DFT results

Q: What does rMS-RPBEl give for the tungsten titanium nitride W$_5$TiN$_6$ (space group P3m1, trigonal)?
A: The volume is 11.8 Å³ per atom.

Task: estimate the vdW-DF3-opt1 result for the vanadium phosphide VP$_4$ (space group C2/m, monoclinic).
Answer: volume 15.5 Å³ per atom

Q: What does DFT-PBEsol give for spinel MgTi$_2$O$_4$ (-1% uniaxial strain parallel to [001])?
A: The volume is 10.7 Å³ per atom.

Task: estimate the DFT-r2SCAN result for full-Heusler MnCo$_2$Sn (+1.5% uniaxial strain parallel to [110]).
Answer: volume 13.3 Å³ per atom
As measured, unstrained MnCo2Sn (Fm-3m) has a volume of 13.57 Å³/atom (diffraction).

Q: What does SevenNet-0 (machine-learned potential) give for Cu$_3$SbTe$_4$ (space group P$\bar{4}$3m, cubic)?
A: The volume is 29.1 Å³ per atom.

Task: estimate the optPBE-vdW result for tetragonal SrCuO$_2$ (+0.8% biaxial strain parallel to (001)).
Answer: volume 13.9 Å³ per atom

Q: What does DFT (LDA) give for the calcium tin sulfide CaSnS$_2$ (space group P4/mmm, tetragonal) (-3% biaxial strain parallel to (001))?
A: The volume is 21.4 Å³ per atom.

Task: estimate the DFT-PBEsol result for BaSrHf3S8 (space group #8).
Answer: volume 25.6 Å³ per atom

Q: What does vdW-DF give for TeSe$_2$ (space group C2, monoclinic)?
A: The volume is 34.8 Å³ per atom.

Task: estimate the DFT-r2SCAN result for the potassium tin sulfide KSnS$_3$ (space group P$\bar{1}$, triclinic) (-3% biaxial strain parallel to (001)).
Answer: volume 27.1 Å³ per atom

Q: What does DFT (LDA) give for PbSbO2Br (space group Cmcm)?
A: The volume is 18.8 Å³ per atom.

Q: What does HISS give for CuPtAg$_4$ intermetallic (space group C2/m, monoclinic)?
A: The volume is 16.3 Å³ per atom.

Task: estimate the N12 result for Ge$_2$Sn$_4$Se$_5$Te (space group P3m1, trigonal) (-1.5% biaxial strain parallel to (11$\bar{2}$0)).
Answer: volume 25.9 Å³ per atom

Task: estimate the rev-vdW-DF2 result for NbMoS$_3$Se (space group P3m1, trigonal) (-1.5% uniaxial strain parallel to [11$\bar{2}$0]).
Answer: volume 19.3 Å³ per atom

Task: estimate the r2SCAN+D3(BJ) result for gamma-InSe (space group R3m) (+1.2% biaxial strain in the (0001) plane).
Answer: volume 30.0 Å³ per atom

Task: estimate the DFT (LDA) result for MgCN$_2$ (space group P6$_3$/mmc, hexagonal).
Answer: volume 10.4 Å³ per atom

Q: What does GAM give for MgTiAg$_4$ intermetallic (space group Cmmm, orthorhombic)?
A: The volume is 18.6 Å³ per atom.

Q: What does BLYP give for BaAg$_5$ intermetallic (space group F$\bar{4}$3m, cubic)?
A: The volume is 24.7 Å³ per atom.
As measured, BaAg5 (P6/mmm) has a volume of 21.94 Å³/atom (diffraction).

Q: What does DFT (LDA) give for the scandium tin oxide ScSnO$_2$ (space group R$\bar{3}$m, rhombohedral)?
A: The volume is 14.4 Å³ per atom.

Q: What does DFT-HSE06 give for TiMoCAs (space group P63mc)?
A: The volume is 12.9 Å³ per atom.

Task: estimate the LDA+U result for Cu$_3$VO$_3$Te (space group R3m, rhombohedral).
Answer: volume 16.1 Å³ per atom

Q: What does DFT-PBEsol give for the niobium vanadium gallium carbide Nb$_3$VGa$_2$C$_2$ (space group P3m1, trigonal)?
A: The volume is 13.6 Å³ per atom.

Q: What does HSE12s give for GaIn3As2PSb (space group Cm)?
A: The volume is 27.5 Å³ per atom.

Task: estimate the DFT-HSE06 result for LaHgHfP3 (space group P21/m).
Answer: volume 21.7 Å³ per atom